Simulation summary

Crystal & Space group & Case & Theory & Remark & WF [eV] & expt. \\
\hline
NbSi2 & P6422 & (10-10) surface, outer planes as cut: Nb/Si2/Si/Nb2 at depths of 0.0/0.7/1.3/2.1 Å & RPBE//rev-vdW-DF2 & not checked against measurements & 3.48 & NbSi2 (P6222): work function 4.19 eV (298 K) \\
Ru & P63/mmc & (10-10) surface, unreconstructed, terrace ending in a close pair of planes & RPBE on rescaled PBEsol geometries & not checked against measurements & 4.60 & Ru (hcp, P63/mmc): work function 5.14 eV (single crystal, (10-10) face) \\
Co(0001) with a 1 ML pseudomorphic Cu cap & - & - & RPBE & the added element's arrangement is assumed & 4.74 & - \\
Al-doped Ta(110) with 0.25 ML Al substituted in the surface layer & - & - & RPBE & the added element's arrangement is assumed & 4.29 & - \\
MoSi$_{2}$ & I4/mmm, no. 139 & (211) face, outer planes as cut: Si/Si/Mo/Si at depths of 0.0/0.5/0.9/1.4 Å, axes: 3.2 × 3.2 × 7.9 Å & rev-vdW-DF2 & not checked against measurements & 5.18 & MoSi2 (I4/mmm): work function 4.73 eV \\
PtSi & Pnma, no. 62 & (101) face, outer planes as cut: Si/Si/Si/Si at depths of 0.0/0.7/1.5/2.2 Å, axes: 5.7 × 3.6 × 6.0 Å & r2SCAN+rVV10//rev-vdW-DF2 & not checked against measurements & 5.01 & PtSi (Pnma): work function 5.4 eV (approximate mid-value of reported values) \\
Ni$_{2}$Si & Pnma, no. 62 & (102) face, outer planes as cut: Ni/Ni2/Ni/Ni at depths of 0.0/0.5/0.7/0.8 Å, axes: 5.0 × 3.7 × 7.0 Å & r2SCAN+rVV10//rev-vdW-DF2 & not checked against measurements & 4.66 & Ni2Si (Pnma): work function 4.94 eV \\
Mo & Im$\bar{3}$m, no. 229 & (110) face & rev-vdW-DF2 & not checked against measurements & 4.79 & work function 4.95 eV ((110) face) \\
WSi2 & I4/mmm & (001) surface, outer planes as cut: W/Si/Si/W at depths of 0.0/1.3/2.6/3.9 Å, axes: 3.2 × 3.2 × 7.9 Å & rev-vdW-DF2 & not checked against measurements & 4.60 & WSi2 (I4/mmm): work function 4.62 eV \\
Si-doped Rh(111) with 0.25 ML Si substituted in the surface layer & - & - & RPBE & the added element's arrangement is assumed & 4.81 & - \\
RhSi & Pnma & (101) surface, outer planes as cut: Rh2/Rh2/Si/Si at depths of 0.0/1.7/1.9/2.4 Å, axes: 5.6 × 3.1 × 6.4 Å & r2SCAN+rVV10//rev-vdW-DF2 & not checked against measurements & 4.35 & - \\
Hf(0001) & - & - & PBEsol & - & 4.44 & - \\
Ni2Al3 & P-3m1 & (0001) surface, outer planes as cut: Ni/Al/Al/Ni at depths of 0.0/1.0/2.4/3.5 Å, axes: 4.0 × 4.0 × 4.9 Å & r2SCAN+rVV10//rev-vdW-DF2 & not checked against measurements & 4.25 & - \\
HfSi & Pnma, no. 62 & (111) face, outer planes as cut: Hf/Hf/Si/Hf at depths of 0.0/0.3/0.6/0.7 Å, axes: 6.9 × 3.8 × 5.2 Å & rev-vdW-DF2 & not checked against measurements & 3.66 & - \\
RuAl & Pm$\bar{3}$m, no. 221 & (5 4 -1) surface, unreconstructed (110) vicinal & LDA on rescaled PBEsol geometries & not checked against measurements & 4.93 & - \\
CuAl & C2/m, no. 12 & (100) face, outer planes as cut: Al/Al/Cu/Cu at depths of 0.0/0.3/1.2/1.3 Å, axes: 12.1 × 4.1 × 6.9 Å & rev-vdW-DF2 & not checked against measurements & 4.18 & - \\